Calculated properties

When orthorhombic Bi2Sm (No. 63) is calculated with r²SCAN (remark: 4f moments left out), the net magnetization is 0.00 μB per atom.

We ran r2SCANh on orthorhombic ScLaSe3 (No. 62) and found that its volume is 24.6 A^3/atom.

When rhombohedral Ba2AsBr (No. 166) (start: r²SCAN) is calculated with G₀W₀@r2SCAN, the smallest vertical quasi-particle gap at the G₀W₀ level with an r²SCAN reference is 2.27 eV and the energy difference between the lowest direct and fundamental quasiparticle gaps (G₀W₀, r²SCAN starting point) is 0.00 eV.

When BeAl2Sb2Te (Imm2) is calculated with HSEsol, the volume is 26.5 A^3/atom.

Measurements on Al2CdSe4 (I-4) find a band gap of 2.95 eV (single crystal, 295 K, transmittance and reflectance). When thiogallate-type Al2CdSe4 is calculated with DD-RSH-CAM with spin-orbit coupling, the theoretical E_g is 3.56 eV.

We ran HSE on monoclinic PaLuO4 (No. 12) and found that its theoretical E_g (direct) is 4.70 eV.

We ran HSE on rhombohedral InLuO3 (No. 161) and found that its heat of formation is -2.61 eV per atom.

When AgPdZr2F11 (C2/m) is calculated with r²SCAN, the net magnetization is 0.00 μB per atom.

When orthorhombic Zn4Pd4La3 (No. 71) is calculated with GGA-PBE, the modulus of rigidity is 20.1 GPa and the E-modulus is 56 GPa.

When LiGdW2O8 (P2/c) is calculated with HSE, the theoretical E_g is 5.21 eV.

We ran GGA-PBE on triclinic AuCuF5 (No. 2) and found that its theoretical E_g (direct) is 0.23 eV.

We ran r²SCAN on tetragonal Tc5Si3 (No. 140) and found that its volume is 13.3 A^3/atom.

When Ba(NH2)2 (I41/amd) is calculated with G₀W₀@r2SCAN, before the exciton, the theoretical G0W0 band gap without excitonic effects is 4.75 eV.

When tetragonal Bi2YLi (No. 129) is calculated with r²SCAN, the theoretical density is 8.08 g cm⁻³, the energy relative to competing phases is 49 meV atom⁻¹, the atomization energy per atom is 3.30 eV per atom and the electronic density of states at the Fermi level N(E_F) is 0.31 per eV per atom.

As measured, Ca2Pb (Pnma) has a formation enthalpy of -209.2 kJ/mol (orthorhombic, 298 K). When Ca2Pb (Pnma) is calculated with GGA-PBE, the heat of formation is -0.56 eV per atom.

We ran HSE on Ru2SbS3 (C2/m) and found that its theoretical E_g (direct) is 1.06 eV.

We ran r2SCAN+U on tetragonal VYKO4 (No. 129) and found that its largest local moment is 0.71 μ_B, its J_s is 0.00 T and its energy change from FM to the most stable non-FM ordering is -36.4 meV per magnetic atom.

We ran r²SCAN on orthorhombic PbCa2SrO (No. 51) and found that its volume is 24.3 A^3/atom.

We ran r2SCAN+rVV10 on monoclinic InBiTlF7 (No. 8) and found that its theoretical density is 7.22 g cm⁻³, its energy relative to competing phases is 50 meV atom⁻¹ and its atomization energy per atom is 3.94 eV per atom.

We ran r2SCAN+rVV10 on tetragonal Ag2LaTlTe4 (No. 99) (spin-paired calculation) and found that its heat of formation is -0.68 eV per atom.

When Ni2Al2Si (P3m1) is calculated with r²SCAN, the theoretical density is 5.13 g cm⁻³, the energy relative to competing phases is -12 meV atom⁻¹, the atomization energy per atom is 4.83 eV per atom and the electronic density of states at the Fermi level N(E_F) is 0.19 per eV per atom.

When Yb2AlSi2 (P4/mbm) is calculated with r²SCAN, the heat of formation is -0.65 eV per atom.

We ran r2SCAN+U+rVV10 on rhombohedral MoLiRb2Cl6 (No. 146) (remark: the magnetic order is undecided) and found that its largest local moment is 2.12 μ_B, its J_s is 0.05 T and its energy change from FM to the most stable non-FM ordering is -46 meV per magnetic atom.

We ran r2SCAN+U on triclinic InNiF6 (No. 2) (remark: the magnetic order is undecided) and found that its net magnetization is 0.12 μB per atom.

When monoclinic AlNaK2H5 (No. 8) is calculated with r²SCAN, the volume is 14.9 A^3/atom.

When monoclinic Be2RbCN3 (No. 5) is calculated with r2SCAN+rVV10, the volume is 14.2 A^3/atom.

When Hf2Ni2Sn (P3m1) is calculated with r²SCAN, the net magnetization is 0.00 μB per atom.

We ran GGA-PBE on tetragonal NbTmBa2O6 (No. 87) and found that its volume is 15.1 A^3/atom.

We ran HSE on Rb2TiF6 (Fm-3m) and found that its heat of formation is -3.40 eV per atom.

Experimentally, MoN (phase not stated) has a formation enthalpy of -17 kcal/mol. We ran r²SCAN on rhombohedral MoN (No. 160) and found that its heat of formation is -0.43 eV per atom.

We ran PBEsol against the same mixture on hexagonal Ta2ZrB6 (No. 194) (compare: mixture) and found that its PBEsol energy relative to the mixture of competing phases is 12 meV atom⁻¹.

When tetragonal LaTlOS2 (No. 129) is calculated with r2SCANh, the theoretical E_g is 2.08 eV.